Simulation summary

With revPBE, we obtain for CuZr (Pm-3m) a magnetization M of 0.00 μB/atom.

Calculations on Fe3Co3Pb2C2 (Pmmm, no. 47) (+0.5% isotropic strain within the (100) plane) with DFT-PBEsol yield a magnetization M of 0.61 μB/atom.

With r²SCAN+rVV10, we obtain for Co2PF (R3m, no. 160) a magnetization M of 0.66 μB/atom.

Calculations on Sr2CoVO6 (P4/mmm) (at 4 GPa) with DFT-PBEsol yield a magnetization M of 0.18 μB/atom.

Calculations on YCrSeO6 (P-31c, no. 163) with PBE+U yield a magnetization M of 0.33 μB/atom.

Calculations on Re2S4Cl5 (P1, no. 1) with DFT (LDA) yield a magnetization M of 0.09 μB/atom.

Calculations on BaCdNi4O8 (Imm2) with PBE+U yield a magnetization M of 0.00 μB/atom.

Calculations on L10 NiFe (uniaxial strain ε = +1.5% along [001]) with DFT (LDA) yield a magnetization M of 1.58 μB/atom. Experiment gives unstrained Fe0.5Ni0.5 (alloy, Fm-3m) a saturation moment per atom of 1.69 μB (experimental value quoted from Swartzendruber et al.).

With rSCAN, we obtain for CrTi2HfN4 (Pmmm, no. 47) (+2% isotropic strain within the (001) plane) a magnetization M of 0.26 μB/atom.

Calculations on La2FeScO6 (R-3, no. 148) (uniaxial strain ε = +1.5% along [0001]) with WC yield a magnetization M of 0.49 μB/atom.

Calculations on VOTe (Pmn21) (on the lattice of TaOTe) with DFT-r2SCAN yield a magnetization M of 0.41 μB/atom.

With DFT-PBE, we obtain for BeFeNi2 (P4/mmm, no. 123) (+2.25% isotropic strain within the (001) plane) a magnetization M of 0.82 μB/atom.

With DFT-PBEsol, we obtain for FePt2Ni (P4/mmm) (+2% uniaxial strain along [001]) a magnetization M of 1.17 μB/atom.

Calculations on CoNiO4 (R-3m, no. 166) (uniaxial strain ε = -4.5% along [11-20]) with WC yield a magnetization M of 0.17 μB/atom.

With DFT-r2SCAN, we obtain for YW2CoO8 (P2, no. 3) a magnetization M of 0.17 μB/atom.

With DFT-PBE, we obtain for CrF3 (R-3c, no. 167) a magnetization M of 0.75 μB/atom.